First-principles data

Formula & Symmetry & Case & Method & Remark & Result & experiment \\
\hline
In$_2$Ga$_2$P$_3$Bi & Cmm2 & - & PBEsol & - & V/N 25 Å³ per atom & - \\
Ta-Zn-Al compound Ta$_2$ZnAl & Amm2 & biaxially strained by +1% in the (001) plane & HSE06 & - & V/N 17 Å³ per atom & - \\
Sr-Pt compound SrPt$_2$ & Fd$\bar{3}$m & - & HSE06 & - & density of electronic states g(E) within roughly 0.2 eV on either side of the Fermi level 0.498 states/eV per atom & - \\
Ir-In-Pb compound Ir$_2$InPb & P4/mmm & with the lattice vectors of Ir$_2$InGa & WC & - & density of electronic states g(E) within roughly 0.2 eV on either side of the Fermi level 0.331 states/eV per atom & - \\
Ga2AlN3 & P3m1 & - & HSE06 & - & computed band gap 3.6 eV & Ga2AlN3 (alloy, P63mc): band gap 4.09 eV (film, photoluminescence peak) \\
ruthenium iridium oxide (RuIrO$_4$) & Cmmm & - & PBEsol & - & longitudinal wave velocity of the polycrystalline aggregate 6.736 km/s; v$_t$ (polycrystal) 3.307 km/s; elastic Debye temperature θ$_D$ 506.7 K & - \\
TaNi & P4/nmm & - & r2SCAN & - & V/N 14 Å³ per atom & - \\
Ga$_2$Al$_3$P$_3$As$_2$ & R3m & - & PBEsol & - & frequency of the lowest Γ-point optical mode (negative values denote imaginary frequencies) 49.19 cm-1; relative permittivity ε$_r$ (electronic contribution, averaged over directions) 9.913; directionally averaged long-wavelength refractive index 3.148 & - \\
Ir-Al compound Ir$_7$Al & Fm$\bar{3}$m & - & PET-MAD-S 1.6 (machine-learned potential) & - & E$_f$ -0.2 eV/atom & - \\
molybdenum arsenide (MoAs$_2$) & C2/m & - & MACE-MPA-0 (machine-learned potential) & without LO-TO splitting & highest Γ-point phonon frequency 254 cm-1 & - \\
wurtzite BP & - & [11$\bar{2}$0] axis strained by +1.6%, remaining dimensions unchanged & PBEsol & - & strain energy 3.654 meV atom⁻¹; stress along the uniaxial loading direction (positive for tension) 6.307 GPa & - \\
GaAl$_3$P$_2$As$_2$ & Pmm2 & - & PET-OMat-S (machine-learned potential) & - & orientation-averaged phonon thermal conductivity at room temperature 31.78 W/mK; isotopically pure lattice thermal conductivity κ$_{pure}$ at room temperature, averaged over x, y and z 32.09 W/mK & - \\
TiW2O8 & C2/m & - & rVV10 & doubtful & harmonic average of the effective mass of holes over crystal directions 1.635 m₀ & - \\
CaCdNH & P6$_3$mc & - & PBEsol & - & elastic modulus C$_{13}$ 36.97 GPa; elastic modulus C$_{33}$ 83.51 GPa; elastic modulus C$_{44}$ 34.98 GPa; Hill-averaged Poisson ratio 0.237; longitudinal wave velocity of the polycrystalline aggregate 5.050 km/s; v$_t$ (polycrystal) 2.965 km/s & - \\
Sr4As2ClBr & P2/m & +1% biaxial strain in the (100) plane & HSE06 & - & computed minimum direct band gap 2.062 eV & - \\
Na3SbS2Se2 & Fmm2 & - & r²SCAN+rVV10 & - & effective mass of electrons 0.77 m₀ & - \\